First-principles data

crystal	space group	case	method	remark	result	expt.
Sc4WMn5	P4/mmm	-	PBEsol	-	mean density of states in a window of roughly ±0.2 eV centred on EF 1.164 states/eV per atom; spin polarization around the Fermi energy -44.55 %; polycrystalline shear modulus in the Voigt-Reuss-Hill approximation 57.41 GPa; Hill Young's modulus EH 147.8 GPa; elastic constant C11 223.8 GPa; elastic constant C12 90.67 GPa	-
aluminum	-	-	HISS	-	mean density of states in a window of roughly ±0.2 eV centred on EF 0.330 states/eV per atom; average vF 16.51 10⁵ m/s	-
CoW	Pm-3m	-	r2SCAN	not the ground state	mean density of states in a window of roughly ±0.2 eV centred on EF 0.675 states/eV per atom; average vF 4.944 10⁵ m/s; spin polarization around the Fermi energy 15.82 %; largest local spin magnetic moment μ_spin 1.809 Bohr magnetons	-
NbW2Ge2Si4	Fmm2	-2.25% uniaxial strain along [010], other dimensions held	HSE12+SOC	-	mean density of states in a window of roughly ±0.2 eV centred on EF 0.218 states/eV per atom	-
LuAuSi	P-6m2	-	MS0	-	mean density of states in a window of roughly ±0.2 eV centred on EF 0.204 states/eV per atom	-
Cr3Si-type V3Ge	-	under +1.12% shear between [001] and [110]	HSE12	-	mean density of states in a window of roughly ±0.2 eV centred on EF 0.685 states/eV per atom; elastic strain energy -0.043 meV per atom; shearing stress 0.207 GPa	-
Ti5Te4	I4/m	-	PBEsol	-	mean density of states in a window of roughly ±0.2 eV centred on EF 0.739 states/eV per atom	-
yttrium antimonide	Pm-3m	constrained to the LaSb lattice	HSE06	-	mean density of states in a window of roughly ±0.2 eV centred on EF 0.420 states/eV per atom	-
La2NiO4	I4/mmm	+5.4% shear strain between [100] and [001]	BEEF-vdW	not the ground state	mean density of states in a window of roughly ±0.2 eV centred on EF 0.290 states/eV per atom; spin polarization around the Fermi energy -59.45 %; largest local spin magnetic moment μ_spin 1.016 Bohr magnetons; elastic strain energy 7.347 meV per atom	unstrained La2NiO4 (P42/ncm): ordered moment = 1.7 μB (for Ni, roughly)
Ti5Co4Al	P4/mmm	-3% biaxial strain in (110), no Poisson relaxation	r2SCAN	doubtful	mean density of states in a window of roughly ±0.2 eV centred on EF 0.672 states/eV per atom; spin polarization around the Fermi energy 43.10 %	-
MnFe2Al3	Cmmm	at 2 GPa	WC	-	mean density of states in a window of roughly ±0.2 eV centred on EF 0.916 states/eV per atom; spin polarization around the Fermi energy -69.14 %; largest local spin magnetic moment μ_spin 2.091 Bohr magnetons	-
RuCu3Al6	P3m1	-	WC	-	mean density of states in a window of roughly ±0.2 eV centred on EF 0.204 states/eV per atom	-
LiZrNiIn	P4/nmm	-	vdW-DF	-	mean density of states in a window of roughly ±0.2 eV centred on EF 0.475 states/eV per atom	-
Mg3YTe4	Cmmm	+3% equibiaxial strain in (001)	r2SCAN	-	mean density of states in a window of roughly ±0.2 eV centred on EF 0.358 states/eV per atom; elastic strain energy 13.88 meV per atom; average of the two in-plane principal stresses (tension taken as positive) 2.624 GPa	-
Rh2Pd3	R-3m	+1.6% strain applied along the [1-100] axis	WC	-	mean density of states in a window of roughly ±0.2 eV centred on EF 1.691 states/eV per atom	-
Zr5Au4Co	P4/mmm	-	vdW-DF	doubtful	mean density of states in a window of roughly ±0.2 eV centred on EF 1.015 states/eV per atom	-
Sr2CoAl	R3m	on the lattice of Sr2PdAl	PBEsol	-	mean density of states in a window of roughly ±0.2 eV centred on EF 0.951 states/eV per atom; average vF 3.049 10⁵ m/s; polycrystalline shear modulus in the Voigt-Reuss-Hill approximation 7.43 GPa; Hill Young's modulus EH 19.26 GPa; elastic constant C11 38.09 GPa; elastic constant C12 20.62 GPa	-
Y2ZnIn	P4/mmm	-	AM05	-	mean density of states in a window of roughly ±0.2 eV centred on EF 0.742 states/eV per atom; average vF 3.219 10⁵ m/s	-
ZrPtSe3Te	Cm	P = 1 GPa	MGGAC	-	mean density of states in a window of roughly ±0.2 eV centred on EF 0.122 states/eV per atom	-
Hf3TaP4	P3m1	-	r2SCAN	-	mean density of states in a window of roughly ±0.2 eV centred on EF 0.305 states/eV per atom	-
LaPdCuZn	R3m	-1.5% biaxial strain in (0001), no Poisson relaxation	HSE06	-	mean density of states in a window of roughly ±0.2 eV centred on EF 0.465 states/eV per atom; average vF 5.978 10⁵ m/s; elastic strain energy 5.696 meV per atom; average of the two in-plane principal stresses (tension taken as positive) -2.995 GPa	-
PdNiSn	P4/nmm	-	r2SCAN	-	mean density of states in a window of roughly ±0.2 eV centred on EF 0.247 states/eV per atom	-
Sn2PSe2	R-3m	uniaxial ε_[11-20] = +1.6%, ε⊥ = 0	MS0	-	mean density of states in a window of roughly ±0.2 eV centred on EF 0.219 states/eV per atom	-
MgPdNiIn	F-43m	-	PBEsol	-	mean density of states in a window of roughly ±0.2 eV centred on EF 0.491 states/eV per atom; average vF 7.167 10⁵ m/s; polycrystalline shear modulus in the Voigt-Reuss-Hill approximation 33.47 GPa; Hill Young's modulus EH 92.08 GPa; elastic constant C11 135.1 GPa; elastic constant C12 117.6 GPa	-
YAgSi	P-62m	constrained to the LuAgSi lattice	rev-vdW-DF2	-	mean density of states in a window of roughly ±0.2 eV centred on EF 0.156 states/eV per atom	-
Hf2Zr2Al3	P6/mmm	-1% equibiaxial strain in (0001)	LDA	-	mean density of states in a window of roughly ±0.2 eV centred on EF 0.552 states/eV per atom	-
ZrAu3	Pmmn	+3% equibiaxial strain in (010)	HSE06	-	mean density of states in a window of roughly ±0.2 eV centred on EF 0.416 states/eV per atom; elastic strain energy 20.11 meV per atom; average of the two in-plane principal stresses (tension taken as positive) 5.748 GPa	-
Ti6CuGa2	P-62m	constrained to the Sc6CuGa2 lattice	MS1	-	mean density of states in a window of roughly ±0.2 eV centred on EF 1.466 states/eV per atom	-
Ru2Ni3Al3Si2	Amm2	+3% biaxial strain in the (001) plane	r2SCAN+rVV10+SOC	-	mean density of states in a window of roughly ±0.2 eV centred on EF 0.332 states/eV per atom; elastic strain energy 25.17 meV per atom; average of the two in-plane principal stresses (tension taken as positive) 10.62 GPa	-
WC-type tantalum mononitride	-	-3.6% equibiaxial strain in (10-10)	vdW-DF3-opt2	-	mean density of states in a window of roughly ±0.2 eV centred on EF 0.048 states/eV per atom; elastic strain energy 75.86 meV per atom; average of the two in-plane principal stresses (tension taken as positive) -33.11 GPa	-
Mg3Pd4Ga2	P-3m1	+1.2% equibiaxial strain in (0001)	PBEsol	-	mean density of states in a window of roughly ±0.2 eV centred on EF 0.367 states/eV per atom; average of the two in-plane principal stresses (tension taken as positive) 2.700 GPa	-
ScPt6Ag	P4/mmm	+1.6% equibiaxial strain in (001)	r2SCAN-L	-	mean density of states in a window of roughly ±0.2 eV centred on EF 1.012 states/eV per atom; elastic strain energy 5.554 meV per atom; average of the two in-plane principal stresses (tension taken as positive) 3.295 GPa	-